Calculated properties

Crystal, Symmetry, System, Theory, Remark, Result, lab value
HfZr2S6, C2/m, -, HSE06+D3(BJ), -, directional harmonic mean hole mass ⟨1/mh*⟩⁻¹ 0.591 m_0; isotropic shear modulus μ (Hill approximation) 32.83 GPa; E_VRH 79.70 GPa; Poisson's ratio (Hill) 0.214, -
tetragonal ScTaO4, "I-4m2, #119", "uniaxial ε_[001] = -2.25%, ε⊥ = 0", DD-RSH-CAM, -, calculated Eg^dir 5.515 eV, -
cubic PbTiF6, "Fm-3m, #225", -1.5% [001] uniaxial strain, DFT (PBEsol), -, static dielectric constant ε0 13, -
monoclinic Rb2CsKAg4S4, "C2/m, #12", biaxially strained by +2% in the (100) plane, DFT (PBEsol), -, atomic volume 27 Å^3/atom, -
monoclinic Cd3Zn2Se3Te2, "Cm, #8", -, MACE-MPA-0+D3(BJ) (machine-learned potential), -, formation energy from the elements -0.5 eV atom⁻¹, -
CuAl5, P-62m, -, DFT-LDA, -, atomic volume 15 Å^3/atom, -
tetragonal ordered AlP0.5As0.5, "P-4m2, #115", "uniaxial ε_[001] = +2.4%, ε⊥ = 0", AM05, -, calculated band gap 1.1 eV, -
hexagonal Al7Sb, "P-6m2, #187", -, OFR2, -, atomic volume 18 Å^3/atom, -
monoclinic ordered Ta0.5Nb0.5, "P21/m, #11", -, r2SCAN meta-GGA, -, bulk resistivity at room temperature 23 micro-ohm cm, "Ta0.5Nb0.5 (alloy, Im-3m): resistivity = 16.66 μΩ cm (300 K, drawn wire)"
Ba2CoSi, R3m, -, HSE06 hybrid DFT, -, lowest optical phonon frequency at Γ (imaginary shown as negative) -60.59 cm⁻¹, -
hexagonal NaBrF2, "P63/mmc, #194", pressurized to 12 GPa, DFT (PBEsol), doubtful, static dielectric constant ε0 5, -
tetragonal Zr2TiCu, "P42/mmc, #131", -, PET-MAD-S 1.6 (machine-learned potential), without LO-TO splitting, highest phonon wavenumber at q = 0 (without LO–TO splitting) 260 cm⁻¹, -
rhombohedral CsKPtH2, "R3m, #160", -, HSE06 hybrid DFT, -, calculated band gap 3.2 eV, -
hexagonal WPt5, "P-62m, #189", -, EAM (force field), without LO-TO splitting, highest phonon wavenumber at q = 0 (without LO–TO splitting) 148 cm⁻¹, -
sulvanite Cu3NbS4, "P-43m, #215", -, DFT (PBEsol), -, atomic volume 20 Å^3/atom, "volume = 20.80 Å³/atom (294 K, diffraction)"
trigonal ordered TiS0.25Te1.75, "P3m1, #156", -, DFT-LDA, doubtful: it includes the strain energy of another functional's geometry, formation energy from the elements -0.6 eV atom⁻¹, -
orthorhombic Y2AsSe, "Pmmn, #59", -, DFT (PBEsol), -, theoretical density 5.868 g/cm³; mean nearest-neighbour (NN) spacing 2.823 Å; a-axis lattice constant 4.054 Å; cell parameter along the b axis 5.706 Å; lattice constant c 8.116 Å; mean bond length between the Y site and its 6 nearest neighbours 2.864 Å, -
monoclinic MgWSe4, "C2/c, #15", -, r2SCAN+rVV10, -, atomic volume 25 Å^3/atom, -
Pd2AuZn3, P4/mmm, at 2.5 GPa, r2SCAN meta-GGA, -, density of states N(E) averaged over approximately EF ± 0.2 eV 0.281 states/eV per atom, -
rhombohedral Ba2LaTaO6, "R-3, #148", biaxially strained by -1% in the (0001) plane, vdW-DF2, -, atomic volume 17 Å^3/atom, -
Li2TeO3, P321, -, DD-r2SCANH, -, calculated band gap 5.2 eV, -
CaAgP, P63/mmc, -, HSE06 hybrid DFT, -, lowest optical phonon frequency at Γ (imaginary shown as negative) 49.31 cm⁻¹, -
tetragonal CsMg2Cd2P3, "P4mm, #99", -, AK13, -, "average high-frequency dielectric constant 6.093; n_avg (long-wavelength limit, mean over directions) 2.469", -
RbK2Ag3Sb2, R-3m, -, r2SCAN+D3(BJ)-ATM, -, "average high-frequency dielectric constant 7.543; n_avg (long-wavelength limit, mean over directions) 2.747", -
rhombohedral Li2MgZnH6, "R3, #146", pressurized to 12 GPa, N12, without LO-TO splitting, highest phonon wavenumber at q = 0 (without LO–TO splitting) 1632 cm⁻¹, -
rhombohedral Sc2GeSe, "R-3m, #166", lattice fixed to that of Sc2GeS, r2SCAN meta-GGA, -, "bulk resistivity × MFP, basal plane 35.29 10⁻¹⁶ Ω m²; (ρλ)_c 44.46 10⁻¹⁶ Ω m²", -
tetragonal In2BP3, "I-4m2, #119", -, DFT (PBEsol), doubtful, electron effective mass m* 0.29 m_0, -
trigonal HfZrPtS6, "P3m1, #156", biaxially strained by +2.25% in the (0001) plane, DFT (PBEsol), -, calculated Eg^dir 1.113 eV, -
monoclinic Sr2CaIn3Bi6, "C2/m, #12", +1.5% [001]/[010] shear strain, PET-OMat-S (machine-learned potential), -, E(ε) − E(0) 0.269 meV/atom; shear stress τ 0.178 GPa, -
MgSiPSb, I212121, -, DFT (PBEsol), -, bulk elastic modulus 56 GPa, -
MoPt, P4/nmm, -, HSEsol, -, atomic volume 15 Å^3/atom, -
tetragonal Ga2S5, "I4/m, #87", -, PET-MAD-S 1.6+D3(BJ) (machine-learned potential), without LO-TO splitting, highest phonon wavenumber at q = 0 (without LO–TO splitting) 418 cm⁻¹, -